Computed values

CuAlF6 [No. 148] by LDA+U -> max. atomic spin moment m_s 1.124 μB
tetragonal zircon BiVO4 [No. 141], Re-for-vanadium substitution, substituted fraction x = 1/6 by DD-PBE0 (remark: doubtful: differences from other cells or methods may come from unequal k-meshes, smearings or other settings) -> max. atomic spin moment m_s 0.857 μB
Mn3N2 [No. 123] by HSE06 hybrid DFT -> max. atomic spin moment m_s 3.827 μB; vs expt.: Mn3N2 (I4/mmm): ordered moment 3.4 μB (for Mn, 11 K, neutron powder diffraction)
CsCeCdSe3 [No. 63] by r2SCAN meta-GGA -> max. atomic spin moment m_s 1.020 μB